Computed values

TaCoCu4 (space group #216); rMS-RPBEl (remark: doubtful: it includes the strain energy of another functional's geometry); heat of formation: 0.10 eV atom⁻¹
Ca2Al2Se5 (space group #164); rev-vdW-DF2; hole effective mass mh* harmonically averaged over directions: 0.544 m₀; Voigt–Reuss–Hill shear modulus: 18.38 GPa; Young's modulus E in the Hill approximation: 47.06 GPa; C11: 75.08 GPa; C12: 29.66 GPa
AgCu3Zn4 (space group P4/mmm), -1.5% uniaxial strain along [001]; DFT (PBEsol) (remark: doubtful: the k-mesh, or the interpolation on it, may be too coarse); energy relative to the unstrained structure: 0.512 meV per atom; longitudinal stress in uniaxial tension (+) or compression (−): -0.966 GPa
SeO2 (space group I41/amd); optB88-vdW; energy relative to the P1 phase: 259.6 meV per atom
Na2CaSiSe4 (space group #121); DFT (PBEsol); heat of formation: -1.07 eV atom⁻¹
Ba3Zn2Pb2Si2 (space group #8); r2SCAN meta-GGA; ρ: 6.127 g/cc; average nearest-neighbor distance ⟨dNN⟩: 2.844 angstrom; cell length a: 12.89 angstrom; unit-cell parameter b: 4.553 angstrom; length of lattice vector c: 9.395 angstrom; cell angle beta (conventional cell): 94.87 degrees
ZnTe (space group #160); HSE06 hybrid DFT; calculated smallest direct gap: 2.172 eV [experiment: ZnTe (cubic, F-43m): band gap = 2.26 eV (300 K)]
COS (space group R3m), at 3 GPa; DFT-LDA; cell volume per atom: 15.2 A^3/atom
Cr3Sn (space group #223), on the lattice of Cr3Al; r2SCAN meta-GGA; largest local spin magnetic moment μ_spin: 0.000 Bohr magnetons; Poisson's ratio (Voigt–Reuss–Hill average): 0.328; polycrystalline longitudinal elastic wave velocity vl: 7.658 km/s; polycrystalline transverse sound velocity: 3.873 km/s; θD from the mean sound velocity: 568.0 K
Ti2ZrMoSe8 (space group #12), +3% biaxial strain in the (100) plane, other dimensions held; HSE06 hybrid DFT; calculated bandgap: 0.00 eV
C6H5IN2 (space group #2); rVV10 (remark: doubtful); CBM effective mass: 3.25 m₀
Al4Ni3Ag (space group P-4m2), -0.8% uniaxial strain along [001]; optB88-vdW; average DOS within approximately ±0.2 eV of the Fermi level: 0.347 states/eV per atom
Hf5Ga2N3 (space group R-3m); DFT (PBEsol); average DOS within approximately ±0.2 eV of the Fermi level: 0.330 states/eV per atom
UPS (space group #139); HSE06 hybrid DFT; average DOS within approximately ±0.2 eV of the Fermi level: 0.297 states/eV per atom; spin polarization near EF: 20.05 %; largest local spin magnetic moment μ_spin: 1.833 Bohr magnetons [experiment: UPS (ZrSiS type, P4/nmm): ordered moment = 1.6 μB (for U)]
Pb3HgSnS5 (space group R3m); AK13; CBM effective mass: 0.51 m₀
MnFeCoNi9 (space group #99); WC; net magnetization: 1.14 μ_B/atom
AuSi4Sb2 (space group #12), -2% biaxial strain in the (001) plane; DFT-LDA; average DOS within approximately ±0.2 eV of the Fermi level: 0.298 states/eV per atom; energy relative to the unstrained structure: 9.356 meV per atom; average in-plane stress (tensile positive): -3.739 GPa
Tl2TaSBr5 (space group #107); HSE06 hybrid DFT (remark: doubtful); hole effective mass mh* harmonically averaged over directions: 1.513 m₀
Zr2CoIn8 (space group #123); PET-OMat-S (machine-learned potential); C44: 31.00 GPa; Poisson's ratio (Voigt–Reuss–Hill average): 0.324; polycrystalline longitudinal elastic wave velocity vl: 3.835 km/s; polycrystalline transverse sound velocity: 1.958 km/s; θD from the mean sound velocity: 233.2 K
hcp Fe (space group P63/mmc); PET-OMAD-S (machine-learned potential); cell volume per atom: 9.8 A^3/atom [experiment: Fe (Im-3m): volume = 11.78 Å³/atom (298 K, diffraction)]
SnGe12Si3 (space group #6); r2SCAN meta-GGA; calculated smallest direct gap: 0.267 eV
LiBaPb3B3N6 (space group #166); DFT (PBEsol); calculated bandgap: 0.45 eV
PdInSn (space group #99), at 4 GPa; DFT (PBEsol) (remark: doubtful); average DOS within approximately ±0.2 eV of the Fermi level: 0.432 states/eV per atom
InGa3AsSb3 (space group Amm2); HSE06 hybrid DFT; calculated smallest direct gap: 0.531 eV
BaPbIrGe2 (space group #107); HSE06 hybrid DFT; bulk elastic modulus: 84 GPa
Al2IBr (space group #12); rev-vdW-DF2; hole effective mass mh* harmonically averaged over directions: 0.269 m₀
TaNbS4 (space group #1); rev-vdW-DF2; cell volume per atom: 19.3 A^3/atom
orthorhombic CsPbBr3 (space group Pnma), +1% uniaxial strain along [001]; DFT (PBEsol); calculated smallest direct gap: 2.873 eV
In2Ga2SnO8 (space group #12); MACE-MPA-0 (machine-learned potential) (remark: doubtful: it relaxed to a cell whose proportions differ from the given one's by over 8%); Voigt–Reuss–Hill shear modulus: 37.61 GPa; Young's modulus E in the Hill approximation: 98.24 GPa; Poisson's ratio (Voigt–Reuss–Hill average): 0.306; polycrystalline longitudinal elastic wave velocity vl: 4.745 km/s; polycrystalline transverse sound velocity: 2.509 km/s; θD from the mean sound velocity: 353.6 K
IrPtGe2Si2 (space group #166); r2SCAN meta-GGA; cell volume per atom: 16.6 A^3/atom
BaMnFeP2O8 (space group #146); DFT (PBEsol) (remark: not the ground state); cell volume per atom: 12.3 A^3/atom
Zr3TiO8 (space group #65); HSE06 hybrid DFT; calculated bandgap: 4.23 eV